compound; space group; case; functional; remark; result; measured
Ir6Zn3Al2Ga; Immm; -; SevenNet-l3i5 (machine-learned potential); -; "Hill-averaged shear modulus G_H 52.90 GPa; VRH-averaged elastic modulus E 146.2 GPa; highest Γ-point phonon frequency of the simulation cell 309.1 cm⁻¹; mixing enthalpy with respect to Fm-3m Ir2ZnGa and Fm-3m Ir2ZnAl -2.717 meV atom⁻¹; Poisson's ratio from the Hill-averaged bulk and shear moduli 0.382; aggregate compressional wave velocity V_P 4.343 km s⁻¹"; -
RbO2F2; C2/m; -; PBEsol+D3(BJ); -; computed energy band gap 0.00 eV; -
Na2ZnSnSe3S; Cm; -; PET-OMat-S (machine-learned potential); -; V/N 28.6 Å^3/atom; -
Nb6PtGa; Pm-3; at the lattice parameters of Mo6PtGa; r2SCAN+SOC; -; N(E) within ~0.2 eV of E_F 1.317 states/eV per atom; -
NbTi2SiC4; P3m1; -; HSE06; -; compression modulus 195 GPa; -
FrKCl2; R-3m; -; PBEsol; -; ΔE_f -1.95 eV per atom; -
HfNiGe; P63mc; -; HSE06; -; V/N 15.5 Å^3/atom; -
Ga4Al3N7; R3m; -; PET-OMAD-S (machine-learned potential); -; compression modulus 186 GPa; -
θ-Al2O3; C2/m; [010] axis strained by -1.5%, remaining dimensions unchanged; r2SCAN; without LO-TO splitting; highest-frequency Γ mode without LO–TO splitting 853 cm⁻¹; unstrained Al2O3 (corundum, R-3c): highest zone-centre phonon 751 cm⁻¹ (ceramic, Raman backscattering)
CaS3; Aea2; biaxially strained by -2.25% in the (001) plane; r2SCAN+D3(BJ)-ATM; -; lowest q = 0 optical phonon frequency ν_opt (minus sign if imaginary) 49.31 cm⁻¹; -
ordered In0.75Ga0.25P0.75As0.25; Pm; -; PET-OMAD-S+D3(BJ) (machine-learned potential); -; V/N 23.9 Å^3/atom; -
BeCdSeTe; Pmm2; -; HSE06; -; computed energy band gap 1.84 eV; -
ZrTi2Ni3Si3; P3m1; -; r2SCAN; -; lowest q = 0 optical phonon frequency ν_opt (minus sign if imaginary) 122.8 cm⁻¹; -
CaPbGa2O5; Cm; -; r2SCAN; -; computed energy band gap 1.91 eV; -
Ta2AlC MAX phase; -; -; PBEsol; -; lowest q = 0 optical phonon frequency ν_opt (minus sign if imaginary) 64.27 cm⁻¹; -
YCo2Sn; Fm-3m; -; MACE-MPA-0 (machine-learned potential); without LO-TO splitting; highest-frequency Γ mode without LO–TO splitting 193 cm⁻¹; -